DFT results

crystal, space group, system, measured, functional, remark, highest optical phonon frequency at Γ [cm⁻¹]
CaMo2O4, I41/amd, -, -, r2SCAN, without LO-TO splitting, 598
ZnNbF6, P312, -, -, PBEsol, without LO-TO splitting, 596
MoW3, Immm, -2% biaxial strain parallel to (010), -, EAM (force field), without LO-TO splitting, 279
SrCaPt3Zn, R3m, at a pressure of 5 GPa, -, r2SCAN, without LO-TO splitting, 242
ZrVI6, P-31m, -, -, LDA, not the ground state; without LO-TO splitting, 230
Ba2ZrSnO6, Fm-3m, -, -, r2SCAN, without LO-TO splitting, 776
Mg3In2, P-3m1, -, -, PET-MAD-S 1.6 (machine-learned potential), without LO-TO splitting, 216
PbHg3SeTe3, R3m, -, -, r2SCAN, without LO-TO splitting, 145
Pb3SnS2Se2, Cmmm, at a pressure of 6 GPa, -, LDA, without LO-TO splitting, 243
Mg2KGaS4, I-42m, -, -, r2SCAN, without LO-TO splitting, 360
Sr2PdPt, R3m, cell parameters taken from Sr2PdCu, -, PBEsol, without LO-TO splitting, 229
Sr2AlNbO6, I4/m, +1.2% uniaxial strain parallel to [110], -, PBEsol, without LO-TO splitting, 832
SnF4, I-43m, -, -, PBEsol+D3, without LO-TO splitting, 589
Sr2CrO2Cl2, I4/mmm, -, -, r2SCAN, not the ground state; without LO-TO splitting, 536
Nb3Mo4Cu, I4/mmm, -, -, MACE-MPA-0 (machine-learned potential), without LO-TO splitting, 237
Ba3CaMg2, P4/mmm, -, -, PBEsol, without LO-TO splitting, 158
Sr2ZnCdO2S2, Cm, -, -, r2SCAN, without LO-TO splitting, 528
LaYTa2O8, P2, +1.2% biaxial strain parallel to (001), -, r2SCAN, without LO-TO splitting, 794
K2LiYI6, Fm-3m, -, -, HSE06, without LO-TO splitting, 192
SnSi4Ge2C, Cm, -, -, r2SCAN, without LO-TO splitting, 713
YRu2Ge2, I4/mmm, -, -, r2SCAN, without LO-TO splitting, 295
Cs2TiCl4Br2, C2/m, -, -, r2SCAN, without LO-TO splitting, 320
8H-SiC, P63mc, +3% uniaxial strain along [1-100], "unstrained SiC (3-layer polytype, F-43m): highest zone-centre phonon 795 cm⁻¹ (Raman)", r2SCAN+D3(BJ)-ATM, without LO-TO splitting, 961
full-Heusler YPd2Sn, -, -, -, r2SCAN, without LO-TO splitting, 171
In3Al3P5As, P3m1, -, -, PET-OMAD-S (machine-learned potential), without LO-TO splitting, 432
Rb2MgZnF6, Fm-3m, -, -, PBEsol, without LO-TO splitting, 478
Ba4Tl3InBi4, Cm, -, -, r2SCAN, without LO-TO splitting, 112
Ti3NiN, Cmcm, cell parameters taken from Zr3NiN, -, PBEsol, without LO-TO splitting, 413
YAgSn, F-43m, -, -, HSE06, without LO-TO splitting, 164
sinoite (Si2N2O), -, -, -, PBEsol, without LO-TO splitting, 1053
WCu2, I4/mmm, cell parameters taken from TaCu2, -, PBEsol, without LO-TO splitting, 219
SnGe, P-3m1, at 1 GPa, -, PBEsol, without LO-TO splitting, 234